Simulation summary

According to DFT-r2SCAN, monoclinic Mg3Sb2 (C2/m, monoclinic) has a volume of 26.2 Å³/atom. In experiments on Mg3Sb2 (P-3m1), the volume is 26.18 Å³/atom (diffraction).
According to DFT-PBE, monoclinic AsS2SeTl3 (Cm, monoclinic) has a volume of 30.2 Å³/atom.
According to PET-MAD-S 1.6 (machine-learned potential), trigonal BaCd2Sb2 (P-3m1, trigonal) has a volume of 32.7 Å³/atom.
At the PBE+D3(BJ) level, W2S3Te (Pmn21) shows a volume of 19.2 Å³/atom.
According to DFT-PBE, orthorhombic FeS (Pnma, orthorhombic) has a volume of 12.1 Å³/atom. Experimentally, FeS (P-62c) has a volume of 15.09 Å³/atom (diffraction).
According to DFT-PBE, C54-Si2Ti has a volume of 14.2 Å³/atom. In experiments on it, the volume is 14.14 Å³/atom (diffraction).
According to SevenNet-l3i5 (machine-learned potential), orthorhombic ordered YTa0.5Nb0.5O4 (C222, orthorhombic) has a volume of 15.2 Å³/atom.
According to MS2, monoclinic ordered BiSeI0.25Br0.75 (Pm, monoclinic) (remark: doubtful: it relaxed to a cell whose proportions differ from the given one's by over 8%) has a volume of 32.3 Å³/atom.
At the PBEsol+D3(BJ) level, zinc blende GaP shows a volume of 20.1 Å³/atom. Measurements on it find a volume of 20.24 Å³/atom (diffraction).
At the DFT-PBEsol level, Be3Ga (P-6m2) shows a volume of 11.0 Å³/atom.
According to MACE-MPA-0 (machine-learned potential), tetragonal ordered Li2TiSi0.5Ge0.5O5 (P-4m2, tetragonal) has a volume of 10.9 Å³/atom.
At the MACE-MPA-0 (machine-learned potential) level, trigonal CN3Ta2W2 (P3m1, trigonal) shows a volume of 10.5 Å³/atom.
At the PBE+D3(BJ) level, Nb3Br8 (R-3m) shows a volume of 25.1 Å³/atom. As measured, it has a volume of 25.64 Å³/atom (diffraction).
At the DFT-r2SCAN level, CoCu5S8 (R-3m) shows a volume of 16.1 Å³/atom.
At the MACE-MPA-0+D3(BJ) (machine-learned potential) level, monoclinic ordered HfS1.5Se0.5 (Cm, monoclinic) shows a volume of 22.1 Å³/atom.
According to DFT-PBEsol, orthorhombic GeLaNi2Si (Fmm2, orthorhombic) has a volume of 16.4 Å³/atom.
According to PET-MAD-S 1.6 (machine-learned potential), monoclinic ordered Li2La2Si2.5Ge0.5 (Cm, monoclinic) has a volume of 21.2 Å³/atom.
At the DFT-PBE level, orthorhombic CHf4N (Cmmm, orthorhombic) shows a volume of 16.0 Å³/atom.
According to DFT-PBE, L21 Co2CrSi has a volume of 11.2 Å³/atom.
According to PET-OMat-S (machine-learned potential), ullmannite-type PdSbS (P213) has a volume of 20.5 Å³/atom.
According to DFT-PBE, hcp Au has a volume of 18.2 Å³/atom. Measurements on Au (P63/mmc) find a volume of 17.77 Å³/atom (diffraction).
According to DFT-PBEsol, half-Heusler ScNiSb (F-43m) has a volume of 18.3 Å³/atom.
At the DFT (LDA) level, hexagonal ordered Ta0.5Nb0.5C (P-6m2, hexagonal) shows a volume of 11.2 Å³/atom.
At the DFT-PBEsol level, trigonal CuGaS2 (P3m1, trigonal) shows a volume of 18.5 Å³/atom. As measured, CuGaS2 (I-42d) has a volume of 18.72 Å³/atom (diffraction).